Calculated properties

DFT (LDA) predicts that Cd3Pt3SnZn [Pmm2] has a volume of 16.9 Å³/atom.

MACE-MPA-0 (machine-learned potential) gives LaScAl2O6 [P-3m1] a volume of 12.0 Å³/atom.

DFT-PBE predicts that AlC2MoTi2 [P6_3mc] has a volume of 12.5 Å³/atom.

DFT (r2SCAN) gives Ti2Fe4SnC [P4/mmm] (-1.2% biaxial strain in the (100) plane) a volume of 11.5 Å³/atom.

DFT (r2SCAN) predicts that HgMgSe2 [P4/mmm] (pressurized to 1.5 GPa) has a volume of 21.9 Å³/atom.

When Te2Ti (P-3m1) is measured, the volume is 26.76 Å³/atom (diffraction). PET-OMAD-S (machine-learned potential) gives Te2Ti [Fd-3m] a volume of 25.9 Å³/atom.

DFT-PBE predicts that AlIn5N6 [P31m] has a volume of 15.0 Å³/atom.

In the lab, unstrained Al2Au (Fm-3m) shows a volume of 18.00 Å³/atom (diffraction). EAM (force field) gives purple gold (Al2Au) (-0.75% [001] uniaxial strain) a volume of 19.9 Å³/atom.

r²SCAN+D3(BJ) gives Hf3Se8Ta2Te2 [P3m1] (pressurized to 2 GPa) a volume of 23.5 Å³/atom.

Measurements on Sb (Pm-3m) find a volume of 31.55 Å³/atom (diffraction). DFT-PBE gives simple cubic Sb a volume of 30.3 Å³/atom.

CHGNet 0.3.0 (machine-learned potential) gives Mn2O3Sr [Cmmm] a volume of 15.1 Å³/atom.

In the lab, unstrained AgI (F-43m) shows a volume of 34.31 Å³/atom (diffraction). PET-OMAD-S (machine-learned potential) predicts that gamma-AgI (+3% biaxial strain parallel to (001)) has a volume of 33.9 Å³/atom.

DFT-PBE predicts that BiTiO3 [Pm-3m] (at 8 GPa) has a volume of 12.1 Å³/atom.

DFT-PBE gives Al7As4Sb3 [R3m] a volume of 26.3 Å³/atom.

Experiment gives O2Ti (P42/mnm) a volume of 10.38 Å³/atom (diffraction). DFT (LDA) predicts that rutile (O2Ti) has a volume of 10.1 Å³/atom.

As measured, TiFe2 (P63/mmc) has a volume of 12.89 Å³/atom (diffraction). DFT-PBE predicts that C14 Laves phase TiFe2 [P63/mmc] has a volume of 12.7 Å³/atom.

MACE-MPA-0 (machine-learned potential) predicts that AsLi2S4Sc [C2/m] has a volume of 18.1 Å³/atom.

When MgPd (Pm-3m) is measured, the volume is 15.19 Å³/atom (diffraction). MS2 gives CsCl-type MgPd [Pm-3m] a volume of 15.7 Å³/atom.

DFT-PBEsol gives TaNb4As5 [C2/m] a volume of 17.9 Å³/atom.

DFT (r2SCAN) predicts that Ti2CN [P-3m1] has a volume of 9.9 Å³/atom.

DFT-PBEsol predicts that HfTaTi2Si4 [Pmmm] has a volume of 15.2 Å³/atom.

PET-OMAD-S (machine-learned potential) gives HfO4Ti [C2/m] (+1.6% biaxial strain parallel to (001)) a volume of 12.8 Å³/atom.

DFT-PBEsol predicts that IrNi3Si4 [Pm] has a volume of 12.5 Å³/atom.

PET-OMAD-S (machine-learned potential) predicts that GeNi8Si7 [Cm] (-1.6% biaxial strain parallel to (001)) has a volume of 11.8 Å³/atom.